MS1 gives platinum diselenide [No. 62] (remark: doubtful: it includes the strain energy of another functional's geometry) a formation energy of -0.28 eV/atom.

SCAN+rVV10 predicts that a neutral oxygen self-interstitial (O(i)) in FrYO2 [No. 194] (32-atom supercell, elemental reference states) (remark: doubtful: it includes the strain energy of another functional's geometry) has a formation energy of 1.83 eV.

AM05 predicts that the (1 1 0) facet of SrMoF6 [No. 87] (8.7 Å thin film) has a work function of 4.48 eV.

SevenNet-l3i5 (machine-learned potential) predicts that chlorine substituting for nitrogen (Cl(N)) (next to 3 Hf and 3 Zr) in Hf3Zr4TiN8 [No. 166] (1 out of 16) has a substitution energy of 3.40 eV.

DFT-HSE06 predicts that Cu2AgInTiSe4 [No. 111] has a density of 5.065 g/cm³, a mean distance to the nearest neighbour of 2.517 Å, a lattice constant a of 5.995 Å, a lattice constant c of 6.509 Å, a mean distance from Ag to its 4 nearest neighbours of 2.763 Å and a mean distance from Cu to its 4 nearest neighbours of 2.504 Å.

DFT (LDA) gives the (1 0 0) facet of Sc4Bi2O [No. 139] (10.7 Å thin film) a work function of 3.57 eV.

WC predicts that titanium substituting for vanadium (Ti(V)) in C15 Laves phase TaV2 (1 out of 16) (remark: doubtful: it includes the strain energy of another functional's geometry) has a substitution energy of 0.62 eV.

r²SCAN+rVV10 gives cadmium substituting for indium (Cd(In)) in Ba2AuInO4 [No. 123] (1 out of 4) (remark: doubtful: the moment doesn't fit the electron count, so bands are partly filled on this k-mesh) a net spin moment of the cell of 0.778 μB and a largest spin moment on one atom of 0.083 μB.

DFT-r2SCAN gives a neutral palladium self-interstitial (Pd(i)) in Y2Rh3PdIn2 [No. 156] (32-site supercell) a largest shift of a host atom of 2.883 Å.

r²SCAN+rVV10 gives lead substituting for tin (Pb(Sn)) (next to 4 S and 2 Se) in a sheet of HfSn2S3Se3 (Pb doping level: 10%) a calculated widest gap near the Fermi level of 0.529 eV and a calculated gap between filled and empty levels of 0.529 eV.

DFT (LDA) gives Hf6VSb2 [No. 189] (remark: doubtful: it includes the strain energy of another functional's geometry) a formation energy of -0.37 eV/atom.

DFT-PBEsol gives the (1 1 0) facet of Fr2RbLuF6 [No. 225] (13.6 Å thin film) a surface energy of 0.23 J/m2.

DFT-r2SCAN predicts that a neutral lanthanum vacancy defect (v(La)) in LaPtGe2 [No. 11] (32-site supercell) has a density of states within about 0.4 eV of the Fermi level of 0.409 states/eV per atom.

DFT-r2SCAN gives calcium substituting for silver (Ca(Ag)) in silver aluminum disulfide [No. 156] (Ca doping level: 11.1%) a lattice constant a of 3.526 Å, a lattice constant c of 7.006 Å, a mean distance from the doped site to its 4 nearest neighbours of 2.681 Å and a change in volume per atom of 3.102 %.

BEEF-vdW gives germanium substituting for boron (Ge(B)) in rubidium tetracyanoborate [No. 88] (1 out of 4) (remark: doubtful: the cell's symmetry or starting geometry may have kept it from a lower structure) a largest spin moment on one atom of 0.174 μB.

LDA+SOC gives hafnium substituting for uranium (Hf(U)) in UReB4 [No. 65] (1 out of 4) a density of states within about 0.4 eV of the Fermi level of 0.554 states/eV per atom.

DFT-HSE06 predicts that the (1 0 0) facet of SrCu2AsSb [No. 129] (8.8 Å thin film) (remark: doubtful) has a density of states within about 0.2 eV of the Fermi level of 0.386 states/eV per atom.

DFT-PBEsol predicts that zinc substituting for magnesium (Zn(Mg)) in orthorhombic magnesium germanium nitride [No. 33] (1 out of 8) has a calculated widest gap near the Fermi level of 2.604 eV and a calculated gap between filled and empty levels of 2.604 eV. Measurements on MgGeN2 (Pna21) find a band gap of 4.28 eV (film, optical transmittance).

MACE-MPA-0 (machine-learned potential) predicts that the (1 1 0) facet of Dy2CuGa [No. 123] (4.9 Å thin film) (remark: not the ground state) has a surface energy of 0.90 J/m2.

r²SCAN+SOC predicts that the (1 0 0) facet of La2Au2Ga [No. 127] (7.9 Å thin film) has a work function of 3.17 eV.

DFT-r2SCAN predicts that CsClF6 [No. 166] has a lattice constant a of 5.684 Å, a lattice constant c of 15.05 Å, a density of 3.340 g/cm³, a mean distance to the nearest neighbour of 1.975 Å and a shortest distance between two atoms of 1.799 Å.

DFT-r2SCAN gives thallium substituting for mercury (Tl(Hg)) in Ag2HgGeTe4 [No. 82] (1 out of 4) a calculated gap between filled and empty levels of 0.000 eV.

HSE06+D3 gives an ultrathin sheet of Mo4S5Se2Te [No. 6] (1-layer slab) a mean distance to the nearest neighbour of 2.424 Å, a height between the outermost atoms of 3.663 Å, a lattice constant a of 3.213 Å and a lattice constant b of 11.07 Å.

HSE12 predicts that the (10-10) surface of Sr6ZnBi2 [P-62m] (22.9 Å film) has a calculated band gap of 0.00 eV.

DFT-PBEsol predicts that MgLa2IrRh2Ga4 [No. 24] has a density of states within about 0.4 eV of the Fermi level of 0.690 states/eV per atom and an energy of mixing from MgLa2Ir3Ga4 and MgLa2Rh3Ga4 in the P-4m2 structure of 0.508 meV/atom.

TM gives TiMoCo3Pt3 [No. 115] a density of states within about 0.4 eV of the Fermi level of 0.804 states/eV per atom, a spin polarisation near the Fermi level of -30.95 % and a largest spin moment on one atom of 1.629 μB.

DFT-HSE06 gives the (1 0 0) facet of Sc4GeS3 [No. 139] (13.1 Å thin film) a work function of 3.04 eV.

HISS predicts that the (1 0 0) facet of Cs2TeCl4Br2 [No. 139] (15.1 Å thin film) (remark: doubtful: it includes the strain energy of another functional's geometry) has a surface energy of 0.07 J/m2.

DFT-HSE06 gives the (110) surface of Ir4Rh5Ni [P4/mmm] (5.7 Å film) (remark: doubtful) a work function of 5.04 eV.

r²SCAN+SOC gives the (1 0 0) facet of NbW4Mo [No. 12] (11.7 Å thin film) a density of states within about 0.2 eV of the Fermi level of 0.612 states/eV per atom.

r²SCAN+D3(BJ) predicts that cesium tetrahydroborate [No. 216] has a volume of 16.0 Å³/atom.

DFT-HSE06 predicts that the (1 1 0) facet of TaCo [No. 63] (8.5 Å thin film) has a calculated band gap of 0.00 eV.